DFT results

NaAuCl2 (Amm2) / SevenNet-l3i5 (machine-learned potential) / volume: 24.8 Å³ per atom
PdNi6Al (P4/mmm) / GGA-PBEsol / volume: 11.2 Å³ per atom
WMoIrPt (Pmm2), ε_[001] = -1%, uniaxial / GGA-PBE / volume: 15.2 Å³ per atom
RbCu4S3 (P4/mmm) / PET-OMat-S (machine-learned potential) / volume: 18.3 Å³ per atom
GaBNP (P3m1), pressurized to 5 GPa / WC / volume: 11.6 Å³ per atom
KZnInH6 (P-6m2) / r²SCAN / volume: 15.9 Å³ per atom
CuPt-ordered In2PAs (R3m) / GFN1-xTB (tight binding) / volume: 27.2 Å³ per atom
Sb2Te3 (R-3m) / PET-OMat-S+D3(BJ) (machine-learned potential) / volume: 31.9 Å³ per atom [lab value: volume 31.24 Å³/atom (diffraction)]
TiTaWN3 (Pm), pressurized to 3 GPa / r²SCAN / volume: 10.1 Å³ per atom
HfSiCN (R3m) / PET-OMat-S (machine-learned potential) / volume: 10.3 Å³ per atom
Be2ZnF6 (C222) / GGA-PBEsol / volume: 15.0 Å³ per atom
Cd6SeTe5 (Cmmm) / PET-MAD-S 1.6 (machine-learned potential) / volume: 27.4 Å³ per atom
InB2N2P (P3m1) / LDA / volume: 10.7 Å³ per atom
K3NbO8 (I-42m) / r²SCAN / volume: 15.0 Å³ per atom
CaCuAlSb2 (P3m1), (0001)-plane biaxial strain: +0.75% / GGA-PBEsol / volume: 25.5 Å³ per atom
PtCoNi2B2 (Fmm2) / GGA-PBEsol / volume: 9.4 Å³ per atom